[hybrid DFT (HSE06)] Zn2La3 (space group Immm, #71): volume = 29.1 Å³ per atom
[r2SCAN+D3(BJ)+SOC] LaAg2Al2 (space group I4/mmm), +3% uniaxial strain along [110]: volume = 21.3 Å³ per atom
[HISS] Co4SiGe (space group P4/mmm) (remark: doubtful: the cells may be in different spin or electronic states, so their differences needn't come from the stated change): volume = 15.1 Å³ per atom
[PET-MAD-S 1.6 (machine-learned potential)] cinnabar cadmium(II) telluride: volume = 31.4 Å³ per atom [experiment: CdTe (F-43m): volume 34.01 Å³/atom (diffraction)]
[PET-MAD-S 1.6+D3(BJ) (machine-learned potential)] ordered Mg0.4Cd0.6S0.6Se0.4 (space group R3m, #160), -3% biaxial strain in the (0001) plane: volume = 24.3 Å³ per atom
[DFT (LDA)] Co3NCl2I (space group Pm) (remark: doubtful): volume = 16.1 Å³ per atom
[OFR2] Au3Pd (space group I4/mmm, #139): volume = 16.5 Å³ per atom
[rVV10] Sn3S2Se4 (space group P-3m1, #164), +3% biaxial strain in the (0001) plane (remark: doubtful: it relaxed to a cell whose proportions differ from the given one's by over 8%): volume = 26.3 Å³ per atom